{"formula": "La3B2N4", "sg": "Immm", "case": "no spin", "xc": "r²SCAN", "cell volume per atom [Å³ per atom]": 14.2}
{"formula": "Y6InSi2", "sg": "Immm, no. 71", "xc": "r²SCAN", "cell volume per atom [Å³ per atom]": 26.6}
{"formula": "RbCaSb", "sg": "P4/nmm", "xc": "r²SCAN", "cell volume per atom [Å³ per atom]": 41.1}
{"formula": "Al48Ge11SiO96", "sg": "C2/m, no. 12", "xc": "r²SCAN", "cell volume per atom [Å³ per atom]": 9.8}
{"formula": "MnIr4", "sg": "I4/m, no. 87", "xc": "r²SCAN", "cell volume per atom [Å³ per atom]": 14.0}
{"formula": "Cs2O2 (cesium peroxide)", "sg": "Immm, no. 71", "xc": "r2SCAN+rVV10", "cell volume per atom [Å³ per atom]": 25.4, "expt.": "volume 26.11 Å³/atom (diffraction)"}
{"formula": "NiO(OH)", "sg": "Cm", "xc": "r2SCAN+U+rVV10", "cell volume per atom [Å³ per atom]": 8.1}
{"formula": "V2B3", "sg": "Cmcm, no. 63", "case": "NSP calculation", "xc": "r²SCAN", "cell volume per atom [Å³ per atom]": 8.2, "expt.": "V2B3 (Cmcm): volume 8.41 Å³/atom (diffraction)"}
{"formula": "MgCdSn2As4", "sg": "I-4", "xc": "r²SCAN", "cell volume per atom [Å³ per atom]": 28.0}
{"formula": "Hf3ZrO", "sg": "Cm", "xc": "r²SCAN", "cell volume per atom [Å³ per atom]": 18.6}
{"formula": "Bi2GeSe4", "sg": "R-3m", "xc": "r2SCAN+D4", "cell volume per atom [Å³ per atom]": 27.4}
{"formula": "Cu3MgFe2O8", "sg": "C2/m, no. 12", "xc": "r2SCAN+U", "cell volume per atom [Å³ per atom]": 10.2}
{"formula": "Mg15ZnW8O40", "sg": "Cm, no. 8", "xc": "r2SCANh", "cell volume per atom [Å³ per atom]": 11.9}
{"formula": "Ga4BiAs3", "sg": "P-43m", "xc": "HSE06+D3", "cell volume per atom [Å³ per atom]": 24.0}
{"formula": "ScGa35N36", "sg": "P3m1", "xc": "r2SCANh", "cell volume per atom [Å³ per atom]": 11.4}
{"formula": "In3AsSe2", "sg": "Immm, no. 71", "xc": "r²SCAN", "cell volume per atom [Å³ per atom]": 24.2}
{"formula": "ZnAu2SnTe3S", "sg": "Cc, no. 9", "xc": "r2SCAN+rVV10", "cell volume per atom [Å³ per atom]": 28.7}
{"formula": "cubic BZO", "sg": "Pm-3m, no. 221", "xc": "r2SCAN0", "cell volume per atom [Å³ per atom]": 14.6, "expt.": "volume 14.73 Å³/atom (diffraction)"}
{"formula": "CsCl-type YPd", "xc": "r²SCAN", "cell volume per atom [Å³ per atom]": 21.4}
{"formula": "ScFe6Al6", "sg": "Immm, no. 71", "xc": "r²SCAN", "cell volume per atom [Å³ per atom]": 13.7}
{"formula": "KAlSb4", "sg": "Pnma, no. 62", "xc": "r2SCAN+rVV10", "cell volume per atom [Å³ per atom]": 32.8}
{"formula": "ScMn6GaSn5", "sg": "P-6m2", "xc": "r²SCAN", "cell volume per atom [Å³ per atom]": 18.2}
{"formula": "Rb2TiW3O12", "sg": "R-3m, no. 166", "xc": "r²SCAN", "cell volume per atom [Å³ per atom]": 14.9}
{"formula": "V18Mo18C17O", "sg": "P3m1", "case": "no spin", "xc": "r²SCAN", "cell volume per atom [Å³ per atom]": 11.6}